First-principles data

Sc5In3N8 in Immm by HSE06 -> E_f -1.17 eV atom⁻¹
tetragonal VAgGa2 in P4/mmm by r2SCAN -> volume per atom 15.1 Å3/atom
orthorhombic HfZrN in Pmn21 by HSE06 -> volume per atom 15.6 Å3/atom
RbP3 in I4/mcm by r2SCAN -> volume per atom 34.0 Å3/atom
orthorhombic Li3VSe2Te2 in Cmm2 by HSE06 -> theoretical band gap E_g 1.99 eV
monoclinic Sr2MgI6 in C2/m by rVV10 -> electron effective mass m* 0.33 m_e
rhombohedral As3SbSe2Te4 in R3m by HISS -> theoretical band gap E_g 0.50 eV
trigonal La6Cu2SiGeSe14 in P3 by PBEsol -> average high-frequency dielectric constant 9.207, orientationally averaged refractive index in the long-wavelength limit 3.034
tetragonal BaMnSi in P4/nmm by r2SCAN+D3(BJ) -> density 4.096 g/cm^3, average distance from each atom to its closest neighbor 2.798 Å, unit-cell edge length a 4.257 Å, lattice constant c 9.860 Å, mean distance between the barium site and the 8 closest atoms 3.492 Å
hexagonal NbAs in P-6m2 by PBEsol -> near-Fermi-level density of states (DOS, window half-width ≈ 0.2 eV) 0.197 states/eV per atom, avg. Fermi velocity v_F 3.349 10⁵ m/s, unscreened plasma energy averaged over polarisation directions 1.972 eV, intraband plasma frequency ω_p (E ∥ ab) 1.626 eV, Drude plasma energy ħω_p along the c axis 2.526 eV, bulk resistivity × MFP, directional mean 52.67 10⁻¹⁶ Ω m²
orthorhombic YFeAl2 in Cmcm by PBEsol -> net spin moment 0.18 μB/atom
AgAlSe2 in R-3m by PBEsol -> volume per atom 22.7 Å3/atom; vs experiment: AgAlSe2 (I-42d): volume = 23.83 Å³/atom (diffraction)